{"formula": "inverse perovskite AlCSc3", "xc": "PBEsol", "ρ_calc [g/cm³]": 3.229, "⟨dNN⟩ [Å]": 2.421, "a-axis lattice constant [Å]": 4.471, "⟨dNN⟩ (Al site, 12-fold coordination) [Å]": 3.162, "lab value": "a = 4.48 Å (perovskite)"}
{"formula": "bcc W", "xc": "AM05", "DOS near EF (about ±0.2 eV) [states/eV per atom]": 0.456, "avg. Fermi velocity vF [10⁵ m/s]": 8.231, "ħω_p (directional average) [eV]": 7.773, "(ρλ)_avg over directions [10⁻¹⁶ Ω m²]": 7.979, "lab value": "plasma energy = 6.2 eV (295 K, Drude fit); W (Im-3m): product of resistivity and mean free path = 10.1 10⁻¹⁶ Ω m² (film, by Fuchs' model, Fuchs-Sondheimer fit of resistivity against thickness)"}
{"formula": "ordered Ga0.5In0.5P", "sg": "P3m1", "xc": "PET-OMat-S (machine-learned potential)", "direction-averaged lattice contribution to the thermal conductivity at 300 K [W/m-K]": 40.20, "κL perpendicular to c at 300 K [W/m-K]": 41.27, "lattice thermal conductivity κL along c at 300 K [W/m-K]": 38.06, "average κL at 300 K (isotopically pure) [W/m-K]": 41.06}
{"formula": "cubic AsB", "case": "at 2.5 GPa", "xc": "GW (G₀W₀@PBEsol)", "calculated Eg [eV]": 1.7, "lab value": "AsB (zincblende, F-43m) at ambient pressure: band gap = 1.83 eV (single crystal, UV-Vis transmission)"}
{"formula": "intermetallic Mo3Ni", "sg": "Pm-3m", "xc": "PBEsol", "DOS near EF (about ±0.2 eV) [states/eV per atom]": 0.811, "avg. Fermi velocity vF [10⁵ m/s]": 5.371, "VRH shear modulus G [GPa]": 86.12, "VRH-averaged elastic modulus E [GPa]": 232.9, "elastic constant C11 [GPa]": 313.4, "elastic constant C12 [GPa]": 237.5}
{"formula": "BaO6Sb2", "sg": "P-31m", "case": "in the unit cell of SrSb2O6", "xc": "PBEsol", "remark": "doubtful", "harmonic mean of the directional hole effective masses [m0]": 1.770}
{"formula": "intermetallic CaPt5", "sg": "P6/mmm", "xc": "LAK", "DOS near EF (about ±0.2 eV) [states/eV per atom]": 0.546}
{"formula": "CuAu-ordered Ga0.5Al0.5N", "case": "(001) biaxial strain, ε = +1%", "xc": "PBE+D3", "strain-induced change in total energy [meV per atom]": 1.674, "average in-plane stress (tensile positive) [GPa]": 2.601}
{"formula": "TaVN (tantalum vanadium nitride)", "sg": "P3m1", "case": "in the unit cell of TaNbN", "xc": "PBEsol", "resistivity ρ at 300 K [μΩ cm]": 22}
{"formula": "InScAl2N4", "sg": "I-4", "xc": "PBE", "calculated Eg [eV]": 2.6}
{"formula": "strontiofluorite (F2Sr)", "xc": "GW (G₀W₀@PBEsol)", "calculated Eg [eV]": 10.2}
{"formula": "cubic BaF2", "sg": "Fm-3m", "xc": "r²SCAN", "cell volume per atom [Å3/atom]": 20, "lab value": "volume = 19.86 Å³/atom (diffraction)"}
{"formula": "intermetallic YGa2", "sg": "P6/mmm", "case": "+3.6% (0001) biaxial strain, out-of-plane dimension fixed", "xc": "AM05", "DOS near EF (about ±0.2 eV) [states/eV per atom]": 0.523, "avg. Fermi velocity vF [10⁵ m/s]": 5.601, "strain-induced change in total energy [meV per atom]": 34.16, "average in-plane stress (tensile positive) [GPa]": 6.905}
{"formula": "TiCuAl2", "sg": "P4/mmm", "xc": "PBEsol", "(ρλ)_avg over directions [10⁻¹⁶ Ω m²]": 10.80, "(ρλ)_ab [10⁻¹⁶ Ω m²]": 9.632, "c-axis resistivity–mean free path product [10⁻¹⁶ Ω m²]": 14.27, "ν_VRH": 0.259, "longitudinal wave speed cL in a polycrystal [km/s]": 6.825, "polycrystalline shear wave velocity [km/s]": 3.890}
{"formula": "hexagonal diamond Si", "case": "(10-10) biaxial strain, ε = +1.5%", "xc": "PBE", "strain-induced change in total energy [meV per atom]": 5.788, "average in-plane stress (tensile positive) [GPa]": 2.961}
{"formula": "CNNaSe", "sg": "R3m", "xc": "PBEsol", "calculated smallest direct gap [eV]": 3.354}
{"formula": "tetragonal SrC2", "sg": "I4/mmm", "case": "+1% uniaxial strain along [110]", "xc": "r²SCAN", "avg. transverse strain εT [%]": -0.123}
{"formula": "ZnPt", "sg": "Pm-3m", "xc": "PBEsol", "heat of formation [eV atom⁻¹]": -0.5}
{"formula": "L11 CuPt", "sg": "R-3m", "case": "at 15 GPa", "xc": "PBE", "cell volume per atom [Å3/atom]": 13}
{"formula": "ordered Zr0.75Ti0.25N", "sg": "Pm-3m", "xc": "LDA", "DOS near EF (about ±0.2 eV) [states/eV per atom]": 0.397}
{"formula": "BN", "sg": "P-6m2", "case": "at 1.5 GPa", "xc": "rev-vdW-DF2", "cell volume per atom [Å3/atom]": 9, "lab value": "BN (F-43m) at ambient pressure: volume = 5.91 Å³/atom (diffraction)"}
{"formula": "antifluorite Li2Se", "xc": "PBEsol", "VRH shear modulus G [GPa]": 26.86, "VRH-averaged elastic modulus E [GPa]": 64.31, "elastic constant C11 [GPa]": 68.33, "elastic constant C12 [GPa]": 18.88, "elastic constant C44 [GPa]": 28.39, "highest Gamma-point phonon wavenumber of the calculated cell [cm⁻¹]": 461.2}
{"formula": "ordered Sn0.5Ge0.5O2", "sg": "Cmmm", "xc": "PBE", "calculated smallest direct gap [eV]": 1.027}
{"formula": "MgGeO2", "sg": "R-3m", "xc": "PBEsol", "remark": "without LO-TO splitting", "highest Γ-point phonon frequency [cm⁻¹]": 486}